{"compound": "tetragonal NaMgAsO4", "space_group": "I-4, #82", "system": "at 20 GPa", "method": "M08-HX", "calculated min. direct gap [eV]": 9.296}
{"compound": "Ta2WV2C5", "space_group": "P3m1", "method": "DFT (PBEsol)", "remark": "doubtful", "phonon resistivity ρph perpendicular to c at T = 300 K [μΩ·cm]": 56.59, "e-ph resistivity at 300 K (I ∥ c) [μΩ·cm]": 304.4, "electron-phonon coupling parameter": 1.387, "electron mean free path at 300 K [nm]": 1.406}
{"compound": "Mo2SeTe3", "space_group": "Pm", "system": "+3% uniaxial strain along [100], other dimensions held", "method": "r²SCAN+D3(BJ)", "lowest optical-branch frequency at the BZ center (negative for an imaginary mode) [cm^-1]": 96.21}
{"compound": "hexagonal HfWSe2Te2", "space_group": "P-6m2, #187", "method": "optB88-vdW", "N(E) within ~0.2 eV of EF [states/eV per atom]": 0.394}
{"compound": "monoclinic Ba2Ca2Au4As3P", "space_group": "Cm, #8", "system": "at 2 GPa", "method": "DFT (PBEsol)", "cell volume per atom [Å^3/atom]": 22.8}
{"compound": "CoPd3", "space_group": "P4/mmm", "system": "+1% biaxial strain in the (001) plane", "method": "DFT-LDA", "calculated electronic band gap [eV]": 0.00}
{"compound": "scheelite LuVO4", "method": "DFT (PBEsol)", "remark": "without LO-TO splitting", "highest Γ-point phonon frequency [cm^-1]": 827, "measured": "highest zone-centre phonon 830 cm⁻¹ (Raman)"}
{"compound": "orthorhombic magnesium zinc selenide (Mg3ZnSe4)", "space_group": "Amm2, #38", "system": "-2% biaxial strain in the (010) plane", "method": "r2SCAN meta-GGA", "remark": "without LO-TO splitting", "highest Γ-point phonon frequency [cm^-1]": 325}
{"compound": "monoclinic lithium lutetium tantalum oxide (LiLu2TaO6)", "space_group": "P21/c, #14", "system": "on the lattice of LiLa2TaO6", "method": "AK13", "calculated min. direct gap [eV]": 4.731}
{"compound": "tetragonal beryllium cadmium zinc telluride (Be2CdZn2Te5)", "space_group": "I-4m2, #119", "method": "HSEsol", "Debye temperature ΘD from the average sound velocity [K]": 244.8}
{"compound": "vulcanite CuTe", "system": "+4.5% biaxial strain in the (001) plane", "method": "optPBE-vdW", "N(E) within ~0.2 eV of EF [states/eV per atom]": 0.507, "avg. Fermi velocity vF [10⁵ m/s]": 5.329, "half-trace of the in-plane stress tensor (compression negative) [GPa]": 2.312}
{"compound": "monoclinic LiSO3F", "space_group": "C2/m, #12", "method": "OFR2", "calculated min. direct gap [eV]": 6.144}
{"compound": "monoclinic La3Y2Si2O12", "space_group": "C2/m, #12", "method": "HSE06 hybrid DFT", "cell volume per atom [Å^3/atom]": 13.4}
{"compound": "hexagonal titanium vanadium indium carbide (TiVInC)", "space_group": "P-6m2, #187", "method": "HSE06 hybrid DFT", "calculated electronic band gap [eV]": 0.00}
{"compound": "tetragonal lanthanum palladium zinc silicide (LaPdZnSi2)", "space_group": "I-4m2, #119", "method": "r2SCAN meta-GGA", "lowest optical-branch frequency at the BZ center (negative for an imaginary mode) [cm^-1]": 85.56}
{"compound": "tetragonal Li2ZnGeTe4", "space_group": "I-4, #82", "method": "SCAN+rVV10", "harmonic average of the effective mass of holes over crystal directions [m0]": 0.331}